First-principles data

| Compound | Symmetry | System | lab value | Theory | Remark | Result |
|---|---|---|---|---|---|---|
| Fe3CoB2 | Fmm2 | (110) surface, 3.5 Å film | - | DFT (r2SCAN) | doubtful: it includes the strain energy of another functional's geometry | γ_surf 2.6 J/m² |
| CuPt-ordered InGaAs2 | R3m | (11-20)-oriented surface, 8.3 Å thick film | - | DFT-PBEsol | - | E_vac − E_CBM 3.9 eV |
| CuScAsCl | R3m | two-dimensional (2D) nanosheet, 1L | - | PET-OMat-S (machine-learned potential) | doubtful: it includes the strain energy of another functional's geometry | ΔEf -0.8 eV per atom |
| Hg2MgS2Se | I-4m2 | - | - | revPBE+D3(BJ) | - | calculated Eg 0.3 eV |
| AuCuSn2 | Imm2 | (010)-oriented surface, 15.7 Å thick film | - | BLYP | - | calculated Eg 0.0 eV |
| wurtzite GaSb | P63mc | (10-10) surface, 7.6 Å film | - | DFT-PBEsol | doubtful: it includes the strain energy of another functional's geometry | γ_surf 0.5 J/m² |
| ZrTiO4 | I-4m2 | (100)-oriented surface, 3.9 Å thick film | - | LDA+U | doubtful: it includes the strain energy of another functional's geometry | γ_surf 1.0 J/m² |
| Pt6ZnSn | P4/mmm | - | - | DFT-PBE | - | lattice parameter along the a axis 5.646 angstrom; lattice parameter c 4.000 angstrom |
| TiSiN2O | Cc | neutral O vacancy, 40-atom cell, from the pure elements | - | DFT-PBEsol | - | E_f 5.6 eV |
| Ge6S3Se2Te | P3m1 | neutral O interstitial, 36-atom cell, from the pure elements | - | DFT-PBE | doubtful: it includes the strain energy of another functional's geometry | E_f -0.2 eV |
| α-MoB2 | - | (11-20)-oriented surface, 7.6 Å thick film | bulk MoB2 (hexagonal, P6/mmm): band gap 0 eV (metallic, no gap) | rev-vdW-DF2 | - | calculated Eg 0.0 eV |
| Zn3Si2GeN6 | C2/m | - | - | DFT (LDA) | doubtful: it includes the strain energy of another functional's geometry | excess enthalpy over a mechanical mixture of R-3m ZnSiN2 and R-3m ZnGeN2 10.50 meV/atom |
| IrCuAl4 | I422 | (100)-oriented surface, 9.0 Å thick film | - | DFT-PBE | doubtful: it includes the strain energy of another functional's geometry | γ_surf 1.6 J/m² |
| CaSO4 | Pmn2_1 | neutral vacant Ca site (Va_Ca), periodic cell with 24 atoms | - | r²SCAN+D3(BJ)-ATM | - | total magnetization of the cell 2 μB; largest on-site spin moment 0.279 μB |
| 1T-HfSe2 | P-3m1 | N substituting for Se (N_Se), sublattice concentration 1/18 | undoped HfSe2 (P-3m1): band gap 1.0 eV (295 K, scanning tunnelling spectroscopy) | rev-vdW-DF2 | - | calculated widest gap in the density of states around EF 0.497 eV; calculated energy separation between the highest filled and lowest empty states 0.000 eV |
| Li2TaPO6 | R3 | - | - | HSE06@PBE | - | calculated widest gap in the density of states around EF 5.554 eV; calculated energy separation between the highest filled and lowest empty states 5.554 eV |
| CsSnIBr2 | P4/mmm | - | - | DFT (r2SCAN) | - | ΔEf -1.4 eV per atom |
| Se | Pbam | substitutional S dopant (S_Se), sublattice concentration 1/32 | - | RPBE | doubtful | electronic density of states near the Fermi level (within about 0.4 eV) 0.433 states/eV per atom |
| Hf3SSe2Te3 | - | neutral Se-on-Te antisite (site 3 of 3) in a sheet, 27-atom cell | - | DFT-PBEsol | doubtful | workfunction 4.8 eV |
| SrCu2As2 | I4/mmm | neutral As on the Cu site (As_Cu), periodic cell with 25 atoms | - | MS2 | - | electronic density of states near the Fermi level (within about 0.4 eV) 0.316 states/eV per atom |
| AlBN2 | - | two-dimensional (2D) nanosheet | - | r²SCAN+D4 | doubtful: it includes the strain energy of another functional's geometry | alloy formation energy referenced to the corresponding BN and AlN sheets 300.4 meV/atom |
| MoSeS | C2/m | - | - | optB86b-vdW | doubtful | CBM effective mass 0.56 m0 |
| BeZnSe2 | I-42d | (110)-oriented surface, 7.8 Å thick film | - | DFT-PBE | - | calculated min. direct gap 2.659 eV |
| FeCo2Ni3 | C2/m | - | - | PET-OMat-S (machine-learned potential) | - | B0 166 GPa |